First-principles data

BeZn2Te3 (Imm2)
functional: HSE
calculated E_g^dir: 2.845 eV

Na2SrSbF (P4/mmm), on the lattice of Na2SrBiF
functional: r2SCANh
calculated E_g^dir: 1.947 eV

monoclinic BaHBrCl (#6)
functional: mTASK
calculated E_g^dir: 8.037 eV

rhombohedral Pb₂SSe (#166)
functional: HSE
calculated E_g^dir: 0.676 eV
measured: PbS0.5Se0.5 (alloy, Fm-3m): band gap = 0.33 eV (300 K)

spinel magnesium indium selenide
functional: HSE
calculated E_g^dir: 1.775 eV

orthorhombic SnSi₅ (#44), -1.5% uniaxial strain along [001]
functional: WC
calculated E_g^dir: 0.452 eV

tetragonal YCuOTe (#129)
functional: B1WC
calculated E_g^dir: 2.699 eV

Rb2LuScS4 (P2/m)
functional: HSE
calculated E_g^dir: 2.965 eV